Simulation summary

## C8H2Cl4O4 in C2/m, #12, P = 4.5 GPa
HSE06+D3 results
volume: 12 Å³ per atom

## dicalcium stannate in Pbam, #55, +3% equibiaxial strain in (001)
DFT-PBEsol results
energy relative to the unstrained cell: 17.28 meV/atom
mean in-plane stress, positive in tension: 7.039 GPa

## In2ZnTi3 in P4/mmm, #123
DFT-PBEsol results
elastic constant C33: 154.3 GPa
elastic constant C44: 91.23 GPa
Poisson's ratio (Hill average): 0.284
longitudinal speed of sound in a polycrystal: 5.191 km/s
transverse speed of sound in a polycrystal: 2.852 km/s
elastic Debye temperature: 366.5 K

## Mo2RhNi in P4/mmm
DFT-r2SCAN results
elastic Debye temperature: 481.9 K

## L12 GaFe3
OFR2 results
density of states within about 0.2 eV of the Fermi level: 0.450 states/eV per atom
mean Fermi velocity: 2.985 10⁵ m/s
spin polarisation near the Fermi level: -34.27 %
largest spin moment on one atom: 2.398 μB
measured: GaFe3 (Fm-3m): ordered moment 1.5 μB (for Fe, 298 K, site A)

## MoZrS2Te2 in P-6m2, #187, constrained to the TiMoS2Te2 lattice
DFT-HSE06 results
theoretical band gap: 0.0 eV

## Nb10Ge7 in P-31m
DFT-r2SCAN results
formation energy: -0.5 eV per atom

## BaIrGa2 in Cmcm
DFT-r2SCAN results
lattice constant a: 4.210 Å
lattice constant c: 7.351 Å
density: 8.355 g/cm³
mean distance to the nearest neighbour: 2.721 Å
shortest distance from Ir to another atom: 2.564 Å

## NiCo2TiSi5 in P3m1, #156
DFT-r2SCAN results
volume: 13 Å³ per atom

## NiFe3 in Immm, #71, P = 8 GPa
SOGGA results
theoretical band gap: 0.0 eV

## Co3Pt2PdNi2 in Pmmm, +1.2% uniaxial strain along [001]
DFT (LDA) results
net magnetic moment: 1.0 μB per atom

## ZrSe2O6 in P-3m1, #164, -3% equibiaxial strain in (0001)
MACE-MPA-0+D3(BJ) (machine-learned potential) results
energy relative to the unstrained cell: 16.18 meV/atom
mean in-plane stress, positive in tension: -5.198 GPa

## SiSn in F-43m, -0.75% biaxial strain in the (111) plane
DFT-r2SCAN results
volume: 27 Å³ per atom

## C10H10Cl4N2Pt in C2/m, #12, P = 3 GPa
r2SCAN+D3(BJ) results
remark: without LO-TO splitting
highest zone-center phonon frequency: 3266 cm⁻¹

## Ni8As2P in C2/m, #12, -1.6% equibiaxial strain in (001)
DFT-r2SCAN results
volume: 11 Å³ per atom

## L12 Ir3Zr, P = 2 GPa
HISS+SOC results
bulk modulus: 322 GPa

## CrZr6Sb2 in P-62m, #189, uniaxial strain ∥ [1-100]: -1%
HISS results
theoretical band gap: 0.0 eV

## chalcopyrite cadmium germanium diarsenide, -1.2% equibiaxial strain in (100)
PET-OMat-S (machine-learned potential) results
energy relative to the unstrained cell: 1.729 meV/atom
mean in-plane stress, positive in tension: -0.894 GPa

## Sr2ErPt4Si3 in P-4m2
PET-OMat-S (machine-learned potential) results
remark: without LO-TO splitting
highest zone-center phonon frequency: 322 cm⁻¹

## RhAuO2 in R-3m, #166
TASK results
hole mass (harmonic mean over directions): 1.821 m_e
median energy of the optical transitions: 3.907 eV

## Au4Zr in I4/m, #87
DFT-r2SCAN results
formation energy: -0.5 eV per atom

## FeCrSr4O6 in C2/m, #12, uniaxial strain ∥ [001]: -0.8%
vdW-DF2 results
net magnetic moment: 0.2 μB per atom

## In5As2Sb3 in Imm2
rMS-RPBEl results
volume: 33 Å³ per atom

## Mn6WMo2Si3 in C2/m, #12
SevenNet-l3i5 (machine-learned potential) results
formation energy: -0.2 eV per atom

## wadsleyite (dimagnesium silicate), +3.6% equibiaxial strain in (001)
M06-2X results
theoretical smallest direct gap: 9.515 eV
measured: unstrained Mg2SiO4 (forsterite, Pnma): optical gap 7.5 eV (single crystal, onset of absorption, possibly excitonic, band gap may be higher, optical transmission)

## In4Pt3IrSr2 in P-4m2, #115, P = 6 GPa
DFT-r2SCAN results
volume: 22 Å³ per atom

## Ni3Pd3Co4 in P3m1, #156, uniaxial strain ∥ [11-20]: +2%
DFT-r2SCAN results
theoretical band gap: 0.0 eV

## Ta2MoSiC4 in P3m1
PBEsol+SOC results
density of states within about 0.2 eV of the Fermi level: 0.531 states/eV per atom

## B1 aluminium nitride, uniaxial strain ∥ [110]: -3%
rSCAN results
theoretical smallest direct gap: 6.606 eV
measured: AlN (F-43m): smallest direct gap 5.93 eV (film, spectroscopic ellipsometry)

## Pb4SnSTe2Se2 in C2/m
N12 results
remark: doubtful: it includes the strain energy of another functional's geometry
formation energy: -0.4 eV per atom

## Ir2ScHf in Pm-3m, #221
DFT (LDA) results
remark: doubtful: it includes the strain energy of another functional's geometry
formation energy: -1.0 eV per atom

## TlBa2PCl2 in P-6m2, #187, +1.5% equibiaxial strain in (0001)
HSE06@PBE results
theoretical band gap: 1.2 eV